Simulation summary

compound, space group, system, experiment, method, remark, result
rhombohedral CdBi2S4, R-3m, -, -, r²SCAN+D4, -, mh* (harmonic average over directions) 1.440 m₀
monoclinic lead metastannate, C2/m, "under biaxial strain of +1.5% in the (001) plane, other dimensions fixed", "unstrained PbSnO3 (Fd-3m): band gap = 2.8 eV (powder, UV-vis diffuse reflectance)", LDA, -, calculated minimum vertical band gap 2.135 eV
trigonal Al6N2P3As, P3m1, under 8 GPa, -, B3LYP, -, calculated band-gap energy 0.9 eV
C7H10O5, P21, -, -, r²SCAN+D3(BJ), without LO-TO splitting, highest phonon wavenumber at q = 0 (without LO–TO splitting) 3330 cm⁻¹
trigonal RuRh, P-3m1, "uniaxially strained by +3% along [11-20], zero transverse strain", -, GGA-PBEsol, -, DOS near EF (about ±0.2 eV) 1.221 states/eV per atom; E_strain 18.55 meV per atom; σ_uniaxial (tensile > 0) 14.44 GPa
TaIr, Pnma, -, TaIr (Pmma): volume = 15.47 Å³/atom (diffraction), BEEF-vdW, -, average volume per atom 16 Å^3/atom
rhombohedral LaTlSe2, R-3m, -, -, HSE, -, calculated minimum vertical band gap 2.748 eV
rhombohedral LaYAsSb, R3m, -, -, GGA-PBEsol, -, elastic stiffness c13 52.39 GPa; elastic stiffness c33 103.3 GPa; elastic stiffness c44 57.58 GPa; Poisson's ratio (Voigt–Reuss–Hill average) 0.262; polycrystalline P-wave velocity 4.394 km s⁻¹; polycrystalline transverse sound velocity 2.494 km s⁻¹
trigonal TiMo2Si3C6, P3m1, -, -, r²SCAN, -, heat of formation 0.0 eV/atom
ScB3N4, Cm, -, -, r²SCAN+rVV10, -, conduction-band effective mass 0.70 m₀
rhombohedral InSc2Al4N7, R3m, (0001) plane strained biaxially by -1%, -, GGA-PBEsol, -, mh* (harmonic average over directions) 0.721 m₀; E_strain 2.875 meV per atom; average in-plane stress (tensile positive) -3.663 GPa
monoclinic MoIrNi, P2_1/m, (001) plane strained biaxially by -1%, -, r²SCAN, -, a-axis length 4.565 Å; unit-cell edge length b 4.269 Å; c-axis lattice parameter 4.669 Å; ρ_calc 14.48 g/cm^3; mean NN distance 2.576 Å; smallest first-neighbour distance of nickel 2.567 Å
monoclinic C3ClN, P2_1/m, under 3 GPa, -, DSH, -, calculated minimum vertical band gap 5.945 eV
tetragonal Fe6Co2PdNi, P4mm, -, -, EAM (force field), doubtful: it relaxed to a cell whose proportions differ from the given one's by over 8%, elastic stiffness c44 113.3 GPa; Poisson's ratio (Voigt–Reuss–Hill average) 0.340; polycrystalline P-wave velocity 5.374 km s⁻¹; polycrystalline transverse sound velocity 2.648 km s⁻¹; Debye temperature from elastic constants 388.5 K
cubic Ba4Pd, Pm-3m, -, -, HISS, -, B0 14 GPa
trigonal W2SSe2Te, P3m1, (0001) plane strained biaxially by +1.6%, -, optB86b-vdW, -, average volume per atom 22 Å^3/atom
Ca2CrI6, P-31m, at 1 GPa, -, MVS, -, magnetization M 0.4 μB/atom
monoclinic Sr2Pt6Si, C2/m, under uniaxial strain of +3% in the [100] direction, -, HSE, -, DOS near EF (about ±0.2 eV) 0.223 states/eV per atom; E_strain 7.662 meV per atom; σ_uniaxial (tensile > 0) 4.211 GPa
tetragonal Zn4NiMnGa2, P4/mmm, -, -, GGA-PBEsol, not the ground state, average volume per atom 14 Å^3/atom
Cd2SnGeP2Sb2, C2, on the lattice of Cd2SnGeP2As2, -, HSE, -, calculated band-gap energy 0.8 eV
triclinic ZnHgGe2P3As, P1, -, -, HSE, -, calculated band-gap energy 1.4 eV
Ge6S3Se2Te, Cm, +2.4% biaxial strain in the (001) plane, -, GGA-PBEsol, -, a-axis length 13.13 Å; unit-cell edge length b 3.983 Å; c-axis lattice parameter 11.19 Å; ρ_calc 5.103 g/cm^3; mean NN distance 2.586 Å; smallest first-neighbour distance of sulfur 2.481 Å
orthorhombic C4H10NO5Re, Pca2_1, under 1.5 GPa, -, HSE06+D3, -, calculated minimum vertical band gap 5.206 eV
hexagonal indium antimonide, P6_3/mmc, under 1 GPa, "InSb (ZnS type, F-43m) at ambient pressure: band gap = 0.17 eV (298 K)", GGA-PBEsol, -, calculated band-gap energy 0.0 eV
trigonal ScInTe2, P-3m1, -, -, r²SCAN, -, DOS near EF (about ±0.2 eV) 0.118 states/eV per atom; VRH shear modulus G 19.01 GPa; VRH Young's modulus 47.99 GPa; elastic stiffness c11 58.47 GPa; elastic stiffness c12 20.11 GPa; elastic stiffness c13 21.16 GPa
monoclinic Mn2RhSe4, C2/m, 120° magnetic spiral, -, GGA-PBEsol, -, calculated band-gap energy 0.0 eV
orthorhombic Sc2MnCuSi4, Amm2, -, -, PET-OMat-S (machine-learned potential), -, VRH shear modulus G 52.79 GPa; VRH Young's modulus 135.9 GPa; Poisson's ratio (Voigt–Reuss–Hill average) 0.287; polycrystalline P-wave velocity 6.422 km s⁻¹; polycrystalline transverse sound velocity 3.509 km s⁻¹; Debye temperature from elastic constants 467.0 K
Pt2Cu3, I4/mmm, -, -, GGA-PBEsol, -, DOS near EF (about ±0.2 eV) 0.551 states/eV per atom; VRH shear modulus G 66.83 GPa; VRH Young's modulus 181.4 GPa; elastic stiffness c11 318.7 GPa; elastic stiffness c12 148.1 GPa; elastic stiffness c13 197.4 GPa
ScNbMnFe, P42/mmc, -, -, PET-OMat-S (machine-learned potential), -, B0 155 GPa
cubic cesium lead chloride, -, "under biaxial strain of -3% in the (001) plane, other dimensions fixed", -, GGA-PBEsol, -, E_strain 16.53 meV per atom; average in-plane stress (tensile positive) -2.496 GPa
tetragonal Rh2CoNiAl4, P4mm, -, -, GGA-PBEsol, -, magnetization M 0.0 μB/atom
rhombohedral Ni2CuAl4, R-3m, -, -, MACE-MPA-0 (machine-learned potential), -, VRH shear modulus G 66.98 GPa; VRH Young's modulus 172.2 GPa; elastic stiffness c11 239.4 GPa; elastic stiffness c12 97.81 GPa; elastic stiffness c13 72.16 GPa; elastic stiffness c33 244.5 GPa